DFT results

Task: estimate the HSE result for the (1 1 0) face of Fe-Pt-Zn compound FePt2Zn (space group P4/mmm) (7.8 Å film).
Answer: density of states within about 0.2 eV of the Fermi level 0.270 states/eV per atom and largest spin moment on one atom 3.505 μB

Q: What does HSE give for the (0 0 1) face of Fe-Pt compound FePt2 (space group I41/amd) (11.5 Å film) (remark: doubtful: the cells may be in different spin or electronic states, so their differences needn't come from the stated change)?
A: The magnetic moment is 1.44 μB/atom.

Task: estimate the r²SCAN result for the La-Pt-In-Ga compound LaPtInGa2 (space group P4/nmm).
Answer: density of states within about 0.2 eV of the Fermi level 0.407 states/eV per atom

Task: estimate the SOGGA result for a neutral Pt vacancy in FeRh2Pt (space group P4/mmm) (32-atom cell).
Answer: density of states within about 0.4 eV of the Fermi level 1.087 states/eV per atom, spin polarisation near the Fermi level 6.51 %, net spin moment of the cell 31.62 μB and largest spin moment on one atom 3.122 μB

Q: What does HSE give for Hf substituting for In in InGaS3 (space group P61) (1 in 6) (remark: doubtful: it includes the strain energy of another functional's geometry)?
A: The substitution energy is -1.34 eV.

Q: What does r²SCAN give for the Rh-Sn compound Rh2Sn (space group Pnma)?
A: The volume is 15.7 Å³/atom.
In the lab, it shows a volume of 15.94 Å³/atom (diffraction).

Q: What does GGA-PBEsol give for the (110) surface of Ti2Mo6Al (space group C2/m) (8.3 Å film)?
A: The work function is 4.14 eV.

Q: What does HSE give for a Zn-on-Ag substitution in Sr-Ag-Al compound SrAg2Al3 (space group P6/mmm) (1 in 12) (remark: doubtful)?
A: The density of states within about 0.4 eV of the Fermi level is 0.219 states/eV per atom.

Task: estimate the HSE result for the (1 1 0) face of Ba-Y-Pt compound BaYPt2 (space group P4/mmm) (7.5 Å film) (remark: doubtful).
Answer: density of states within about 0.2 eV of the Fermi level 0.358 states/eV per atom

Q: What does r²SCAN give for Mg4As2N (space group Fmmm)?
A: The density of states within about 0.4 eV of the Fermi level is 0.473 states/eV per atom.

Q: What does HSE give for an As-on-Se substitution (next to 6 Sn) in strontium tin selenide (SrSn2Se3) (space group P-3m1) (1 in 12) (remark: doubtful)?
A: The calculated widest gap near the Fermi level is 0.471 eV, the net spin moment of the cell is 0.000 μB and the largest spin moment on one atom is 0.000 μB.

Task: estimate the r2SCAN+rVV10 result for mullite-type Bi2Al4O9.
Answer: calculated widest gap near the Fermi level 3.215 eV and calculated gap between filled and empty levels 3.215 eV